First-principles data

compound; space group; case; functional; remark; result; measured
hexagonal SnTiZr; P-62m, No. 189; -; MACE-MPA-0 (machine-learned potential); -; "G_VRH 46.89 GPa; isotropic Young's modulus in the Voigt–Reuss–Hill (VRH) scheme 123.1 GPa; second-order elastic constant C11 167.5 GPa; second-order elastic constant C12 88.53 GPa; second-order elastic constant C13 88.76 GPa; second-order elastic constant C33 129.7 GPa"; -
trigonal Ta4Ti3SiC4; P3m1, No. 156; -; SOGGA11; -; density of electronic states g(E) within roughly 0.4 eV on either side of the Fermi level 0.496 states/eV per atom; -
rhombohedral SnPt3Ca2; R-3m, No. 166; Pd substituting for Pt (Pd(Pt)), site fraction 1/12; GGA-PBEsol; -; "lattice constant a 5.614 angstrom; c-axis length 12.89 angstrom; doped-site bond distance d_avg, averaged over the 12 nearest neighbours 2.991 angstrom; ΔV/V (per-atom volumes) 0.084 %"; -
(110) tetragonal Ni3Co2Fe3 surface; P4mm, No. 99; 8.6 Å thick layer; HSE; -; net spin moment 1.94 Bohr magnetons per atom; -
monoclinic WNiLaNaO6; P21/m, No. 11; neutral missing O atom (V(O)) (site 4 of 4), 40 atoms/cell; GGA-PBEsol; doubtful; total spin magnetic moment of the cell 6 μB; -
orthorhombic AgCNS; Pnnm, No. 58; Sb substituting for S (Sb(S)), site fraction 1/16; HSE; -; "calculated maximum gap around the Fermi energy 1.961 eV; calculated energy separation between the highest filled and lowest empty states 0.915 eV; total spin magnetic moment of the cell 1 μB; maximum atom-resolved spin moment 0.134 μB"; AgCNS (C2/c): band gap 3.4 eV (powder, nanostructure, diffuse reflectance)
monoclinic Ga2In2STe5; Cm, No. 8; neutral S on the Te site (S(Te)) (next to 1 Ga and 2 In), 30 atoms/cell; LC-ωPBE; doubtful; "calculated maximum gap around the Fermi energy 5.351 eV; calculated energy separation between the highest filled and lowest empty states 5.351 eV"; -
tetragonal Sn3Te; P4/mmm, No. 123; Sb substituting for Sn (Sb(Sn)) (next to 4 Sn and 2 Te), site fraction 1/24; AM05; doubtful: it includes the strain energy of another functional's geometry; energy of substitution 0.12 eV; -
(100) tetragonal ZnCu3Ni4 surface; I4/mmm, No. 139; 5.9 Å thick layer; HISS; -; calculated Eg 0.00 eV; -
V5RuGa2; P-4m2; Fe substituting for V (site 1 of 2), 1 in 20; r2SCAN+rVV10; -; density of electronic states g(E) within roughly 0.4 eV on either side of the Fermi level 0.829 states/eV per atom; -
rhombohedral SnLa6O12; R-3, No. 148; neutral O self-interstitial (O(i)), pure-element reservoirs, 38-atom supercell; HSE; doubtful: it includes the strain energy of another functional's geometry; defect formation energy 0.06 eV; -
InAl3AsSb3; Cm; (010) surface, 10.8 Å film; HSE; -; calculated min. direct gap 1.468 eV; -
CdI2-type NiO2; -; Si substituting for Ni (Si(Ni)), site fraction 1/9; PBEsol+DMFT; -; "long-time d-shell moment in the paramagnet (maximum over sites) 0.000 μB; instantaneous d-shell moment (maximum over sites) 1.194 μB"; -
(10-10) trigonal PtRh2Mn3 surface; P-3m1, No. 164; 3.7 Å thick layer; GGA-PBEsol; -; "average nearest-neighbor distance 2.489 angstrom; slab thickness d between the centres of the outermost atoms 2.701 angstrom; shortest interatomic contact 2.405 angstrom"; -
(11-20) rhombohedral TlGdTe2 surface; R-3m, No. 166; 8.8 Å thick layer; SevenNet-0 (machine-learned potential); -; surface energy σ 0.43 J/m2; -
(101) tetragonal Au4NiY5 surface; P4/mmm, No. 123; 6.9 Å thick layer; GGA-PBEsol; -; work function 3.48 eV; -
(11-20) rhombohedral IrBa surface; R-3m, No. 166; 6.5 Å thick layer; DFT-LDA; -; calculated Eg 0.00 eV; -
CaPt4Al6; P-6m2; neutral Al-on-Ca antisite, 66-atom cell, from the pure elements; PET-OMat-S (machine-learned potential); -; defect formation energy 2.47 eV; -
tetragonal AlAu; I4/mcm, No. 140; Zn substituting for Al (Zn(Al)), site fraction 1/16; HSE; -; density of electronic states g(E) within roughly 0.4 eV on either side of the Fermi level 0.234 states/eV per atom; -
Mg3WO6; R-3; -; HSE; -; "calculated maximum gap around the Fermi energy 4.814 eV; calculated energy separation between the highest filled and lowest empty states 4.814 eV"; -
hexagonal AuEuAs; P63/mmc, No. 194; P substituting for As (P(As)), site fraction 1/8; GGA-PBEsol; -; "lattice constant a 4.395 angstrom; c-axis length 8.018 angstrom; doped-site bond distance d_avg, averaged over the 3 nearest neighbours 2.446 angstrom; ΔV/V (per-atom volumes) -0.730 %"; -
tetragonal PdV7; I4/mmm, No. 139; Au substituting for Pd (Au(Pd)), site fraction 1/4; r2SCAN+rVV10; -; energy of substitution 0.34 eV; -
1T-NbS2; -; Zn substituting for Nb (Zn(Nb)), site fraction 1/9; r2SCAN+D3(BJ); -; energy of substitution 2.62 eV; -
orthorhombic Pd3Zr3GeSi2; Imm2, No. 44; -; r²SCAN; -; volume 18.9 A^3/atom; -
Sn8GeSi7; P-4; neutral Sn vacancy (site 1 of 4), 32-atom cell, from the pure elements; rev-vdW-DF2; doubtful: it includes the strain energy of another functional's geometry; defect formation energy 3.03 eV; -
orthorhombic Al3Gd2LaF18; Immm, No. 71; -; GGA-PBEsol; -; net spin moment 0.58 Bohr magnetons per atom; -
Zr3In2Al; P4/mmm; (110) surface, 4.4 Å film; r²SCAN; -; work function 3.75 eV; -
tetragonal NbTa2O6; P42/mnm, No. 136; Sc substituting for Nb (Sc(Nb)), site fraction 1/4; r²SCAN; -; "lattice constant a 4.899 angstrom; c-axis length 8.900 angstrom; doped-site bond distance d_avg, averaged over the 6 nearest neighbours 2.134 angstrom; ΔV/V (per-atom volumes) 0.450 %"; -
tetragonal Ga2Pt2FeMnTi2; P-4m2, No. 115; -; GGA-PBEsol; -; "lattice constant a 4.241 angstrom; c-axis length 6.000 angstrom"; -
(010) orthorhombic ordered InP0.5As0.5 surface; Pmc21, No. 26; 14.6 Å thick layer; HSE; -; surface energy σ 0.50 J/m2; -
KLiO; Cmce; (110) surface, 12.8 Å film; HSE; -; calculated Eg 2.57 eV; -
(001) orthorhombic In2NiCa surface; Cmcm, No. 63; 3.8 Å thick layer; r2SCAN+rVV10; -; density of electronic states g(E) within roughly 0.2 eV on either side of the Fermi level 1.040 states/eV per atom; -